Calculated properties

compound	symmetry	system	observed	functional	remark	average volume per atom [Å³ per atom]
USi2	P6/mmm	-	USi2 (I41/amd): volume = 18.14 Å³/atom (diffraction)	DFT (PBEsol)	doubtful: the cell's symmetry or starting geometry may have kept it from a lower structure	15.9
RuO₂	P4₂/mnm	under biaxial strain of +1% in the (110) plane	unstrained RuO2 (P42/mnm): volume = 10.46 Å³/atom (diffraction)	MS-B86bl	-	10.7
C₆H₁₈Si₂Se	C2/c	-	-	PET-MAD-S 1.6+D3(BJ) (machine-learned potential)	-	10.1
Cs₂InBiBr₆	Fm3̄m	-	-	DFT (PBEsol)	-	39.6
CsRbCu₂SbP	P3̄m1	-	-	DFT (PBEsol)	-	28.3
C14 TaCo₂	P6₃/mmc	+3% [112̄0] uniaxial strain	unstrained TaCo2 (Fd-3m): volume = 12.59 Å³/atom (diffraction)	EAM (force field)	-	13.1
Nb₃VO₈F₄	Pmm2	-	-	hybrid DFT (HSE06)	-	14.5
Ba₂HgBi₂	Ibam	-	-	DFT (PBEsol)	-	38.8